Within HSE06, tetragonal La3Fe2P2N3 (I4/mmm) is found to have a max abs(m) in Fe atomic spheres of 2.19 Bohr magnetons.
orthorhombic KGdThTe6 (Amm2) was studied in r2SCAN+rVV10, where its Gd atomic magnetic moment μ(Gd) equals 7.05 Bohr magnetons.
Within r2SCAN, tetragonal Ga6Al (P4/mmm) is found to have a Ga–Ga nearest-neighbor distance of 2.74 Å and a shortest Ga–Al bond length of 2.81 Å.
Eu-151 Moessbauer spectrometry of monoclinic Na4EuGe2S6 (C2) was studied in r2SCAN, where its Eu IS vs. EuF3 equals -12.1 mm/s, its Eu quadrupole coupling constant equals -6.42 mm/s, its principal component of the electric field gradient at the europium site equals -5.11 ×10²¹ V/m² and its η of the EFG at Eu equals 0.04.
Within r2SCAN, La3Sn5 (Cmcm) is found to have an imaginary part of the dielectric constant due to interband transitions at 3 eV of 17 and an imaginary part of the dielectric constant due to interband transitions at 5 eV of 8.5.
Within r2SCAN, hexagonal Ti6ZnAs2 (P-62m) is found to have an electron occupation of the 3d subshell per titanium atom of 3.0, a centroid of the occupied Ti 3d PDOS (EF = 0) of -1.35 eV, an electron occupation of the 3d subshell per zinc atom of 9.9, a centroid of the occupied Zn 3d PDOS (EF = 0) of -7.38 eV, an electron occupation of the 4s subshell per arsenic atom of 1.6 and a centroid of the occupied As 4s PDOS (EF = 0) of -11.90 eV.
Within r2SCAN+U, orthorhombic CsUWO6 (Imma) is found to have an electron DOS mass mde of 1.7 m₀, a 300 K effective density of conduction-band states NC of 5.5e+19 cm⁻³, a spacing of the two lowest conduction bands in the spin channel of the CBM of 0.00 eV, a hole density-of-states effective mass of 38 m₀, a VB effective density of states at 300 K of 5.9e+21 cm⁻³ and a ΔE to next VB (same spin) of 0.00 eV.
Within r2SCAN+rVV10, monoclinic C6H12N2S2 (P21/c) is found to have a V/N of 8.9 Å3/atom. Experiment gives C6H12N2S2 (P21/c) a volume of 9.41 Å³/atom (293 K, diffraction).
triclinic NH4HPO3F (P-1) was studied in r2SCAN+rVV10, where its V/N equals 8.6 Å3/atom. In the lab, it shows a volume of 9.12 Å³/atom (diffraction).
Within r2SCAN, triclinic Sn2Si2O7 (P-1) is found to have a stiffness coefficient c44 of 32.7 GPa, a stiffness coefficient c55 of 55.5 GPa, a stiffness coefficient c66 of 46.9 GPa, a stiffness coefficient c14 of 1.4 GPa, a stiffness coefficient c15 of -2.0 GPa and a stiffness coefficient c16 of -4.9 GPa.
Li3Pt2In3 (R3m) was studied in r2SCAN, where its E_form equals -0.64 eV per atom.
Within r2SCAN+rVV10, Li2HgI4 (I-42m) is found to have an electron effective mass in the ab plane of 0.41 m₀ and an electron effective mass along the c axis of 1.2 m₀.
Within HSE06, CuCrO2 (C2/m) is found to have a calculated E_gap of 3.26 eV. When CuCrO2 (R-3m) is measured, the band gap is 3.2 eV.
orthorhombic SrSc4O6 (Cmcm) was studied in r2SCAN, where its V/N equals 12.1 Å3/atom.
Within r2SCAN, orthorhombic BaLa2NbN4 (Cmcm) is found to have an electron occupation of the 5p subshell per barium atom of 5.9, a centroid of the occupied Ba 5p PDOS (EF = 0) of -14.52 eV, an electron occupation of the 5d subshell per lanthanum atom of 1.6, a centroid of the occupied La 5d PDOS (EF = 0) of -3.20 eV, an electron occupation of the 4f subshell per lanthanum atom of 0.2 and a centroid of the occupied La 4f PDOS (EF = 0) of -3.00 eV.
monoclinic MnPt3Ga2 (C2/m) was studied in r2SCAN, where its worst-axis resistivity scaling figure of merit ρ0 × λ equals 43.5 ×10⁻¹⁶ Ω m².
Within r2SCAN+U shifted to the HSE06 gap, orthorhombic CaNiPdO4 (Imma) is found to have a refractive index in the long-wavelength limit of 2.33, an electronic contribution to the dielectric constant of 5.41, a refractive index at a wavelength of 589 nm of 2.50, a zero-frequency electronic birefringence Δn(0) of 0.202, a birefringence at 589 nm of 0.244 and a direct optical absorption onset E_onset at 1 μm⁻¹ of 2.43 eV.
Within r2SCAN+rVV10, tetragonal KAlTe2 (I4/mcm) is found to have a shear modulus of 16.0 GPa, a Young's modulus (Y) of 39.2 GPa, a Poisson's coefficient ν of 0.23, a density ρ of 4.21 g/cm³, a bulk modulus (K) of 23.2 GPa and an A^U of 0.40.
orthorhombic Dy3Tl5 (Cmcm) was studied in r2SCAN, where its worst-axis resistivity scaling figure of merit ρ0 × λ equals 25.9 ×10⁻¹⁶ Ω m².
orthorhombic La5RhGe2 (Pbam) was studied in r2SCAN, where its plasma energy equals 1.64 eV, its square root of the mean-square Fermi velocity equals 2.14 ×10⁵ m/s, its ρλ equals 43.4 ×10⁻¹⁶ Ω m², its minimum plasma energy ħω_p equals 1.09 eV, its maximum Drude plasma frequency equals 2.32 eV and its electrical resistivity times electron mean free path (ρ·λ) for transport along the best axis equals 23.6 ×10⁻¹⁶ Ω m².
Within r2SCAN, orthorhombic Ta6Mo5Fe (Immm) is found to have a worst-axis resistivity scaling figure of merit ρ0 × λ of 13.9 ×10⁻¹⁶ Ω m².
monoclinic Li3CuP3 (C2/m) was studied in r2SCAN, where its mean Bader basin volume V_Bader of Li equals 3.6 Å^3, its mean Bader basin volume V_Bader of Cu equals 14.4 Å^3 and its mean Bader basin volume V_Bader of P equals 26.4 Å^3.
Within r2SCAN, CuAuSi (F-43m) is found to have an E_form of 0.03 eV per atom.
Within r2SCAN, La2MnGa6 (Fm-3m) is found to have a net spin moment of 0.31 μ_B/atom.